formula; space group; system; theory; remark; result; experimental value
Mn3Ni5; Cmmm; -; MEAM (force field); doubtful: it relaxed to a cell whose proportions differ from the given one's by over 8%; compression modulus 167 GPa; -
La3Au2Sn4; C2/m; -; HSEsol; -; electronic DOS in a window of about ±0.2 eV centered on the Fermi energy 0.413 states/eV per atom; -
Si2CN4; Aea2; -4.5% biaxial strain in the (010) plane; HSE06; -; "a-axis lattice constant 5.238 Å; lattice parameter b 14.08 Å; lattice parameter c 4.640 Å; mass per unit volume 2.411 g cm⁻³; average nearest-neighbour interatomic distance 1.481 Å; minimum first-shell coordination distance d_min of Si 1.690 Å"; Si2CN4 (Aea2): a = 5.44, b = 13.58, c = 4.81 Å (powder, diffraction, on the paper's own axes)
MgPdGa; I4mm; -; PBEsol; -; "a-axis lattice constant 3.257 Å; lattice parameter c 8.894 Å; mass per unit volume 7.058 g cm⁻³; average nearest-neighbour interatomic distance 2.676 Å"; -
NbSi2O6; P-31m; +0.75% uniaxial strain along [0001]; PBEsol; -; "electronic DOS in a window of about ±0.2 eV centered on the Fermi energy 0.587 states/eV per atom; energy relative to the unstrained structure 0.480 meV per atom; uniaxial tensile stress (negative in compression) 2.329 GPa"; -
LuCu4; I4/m; -; r2SCAN; -; "mass per unit volume 10.04 g cm⁻³; average nearest-neighbour interatomic distance 2.488 Å; a-axis lattice constant 5.944 Å; lattice parameter c 4.018 Å; average distance from the Cu site to its 12 nearest neighbors 2.720 Å"; -
MgZn4STe4; I-4m2; -; LDA; -; hole eff. mass (directional harmonic avg.) 0.235 mₑ; -
GaBNSb; P3m1; on the lattice of AlBNSb; LDA; -; electronic DOS in a window of about ±0.4 eV centered on the Fermi energy 0.149 states/eV per atom; -
RbCaRhF6; F-43m; -; WC; -; calculated bandgap 2.07 eV; -
Mo6Al7; R-3m; +2% uniaxial strain along [0001]; EAM (force field); doubtful: it relaxed to a cell whose proportions differ from the given one's by over 8%; V/N 16.4 A^3/atom; -
Sr2CrNbO6; C2/m; spins alternating (010) planes; HSE06; -; calculated bandgap 3.17 eV; Sr2CrNbO6 (Fm-3m): band gap = 2.36 eV (diffuse reflectance)
CrMnSb2O8; Cmmm; -; HSEsol; -; calculated bandgap 1.86 eV; -